First-principles data

| formula | space group | case | expt. | theory | remark | result |
|---|---|---|---|---|---|---|
| monoclinic O₂Y(010) slab | C2/m | 7.4 Å slab | - | DFT-r2SCAN | - | surface energy 1.46 J/m2 |
| tetragonal barium zirconate (BaZrO₃) | I4/mcm | substitutional Na on the Zr site (NaZr), 1-in-8 replacement | undoped BaZrO3 (Pm-3m): band gap = 5.1 eV (powder, UV-vis diffuse reflectance) | DD-PBE0 | - | calculated widest gap near the Fermi level 3.782 eV; calculated gap between filled and empty levels 0.000 eV; net spin moment of the cell 3 μB; largest spin moment on one atom 0.458 μB |
| tetragonal Al₅Co₄Ru | P4/mmm | - | - | PET-OMat-S (machine-learned potential) | - | volume 12.0 Å³/atom |
| HfNbNiGe2 | C2/m | Ti substituting for Hf, 1 in 6 | - | DFT-HSE06 | - | density of states within about 0.4 eV of the Fermi level 0.367 states/eV per atom |
| tetragonal Cu₃In(100) slab | I4/mmm | 7.6 Å slab | - | mBEEF | - | calculated band gap 0.00 eV |
| rhombohedral Ge₂MgO₆Sn | R3 | substitutional Ga on the Ge site (GaGe) (site 2 of 2), 1-in-8 replacement | - | DFT-PBEsol | - | substitution energy 0.34 eV |
| monoclinic H₂SSe₃V₂ | Pm | - | - | HSE06+D3(BJ) | - | calculated band gap 1.38 eV |
| tetragonal Ca₂CuGe₃Pt₄ | P-4m2 | - | - | DFT-PBEsol | - | density of states within about 0.4 eV of the Fermi level 0.486 states/eV per atom |
| orthorhombic AgMo₅NbPt | Pmm2 | - | - | HISS | - | density of states within about 0.4 eV of the Fermi level 0.690 states/eV per atom |
| BaGaSnH | P3m1 | (11-20) surface, 9.0 Å film | - | DFT-PBEsol | - | surface energy 0.74 J/m2 |
| Sr2TeSe5 | Cmm2 | - | - | B3LYP | doubtful: it includes the strain energy of another functional's geometry | energy of mixing from SrTe3 and SrSe3 in the P-421m structure -18.58 meV/atom |
| rhombohedral AcF₆Ga(11-20) slab | R-3m | 7.1 Å slab | - | DFT-PBEsol | - | surface energy 0.28 J/m2 |
| La2PtSn2 | C2/m | (010) surface, 4.6 Å film | - | DFT-HSE06 | - | work function 2.98 eV |
| tetragonal InRh₅Ta₄ | P4/mmm | - | - | MACE-MPA-0 (machine-learned potential) | - | lowest optical phonon at the zone centre (negative if imaginary) 36.24 cm⁻¹ |
| orthorhombic Hf₂NZr | Cmmm | - | - | DFT-r2SCAN | - | density of states within about 0.4 eV of the Fermi level 0.491 states/eV per atom |
| tetragonal GeMgMn(100) slab | P4/nmm | 9.6 Å slab | - | r²SCAN+rVV10 | doubtful: it includes the strain energy of another functional's geometry | surface energy 1.42 J/m2 |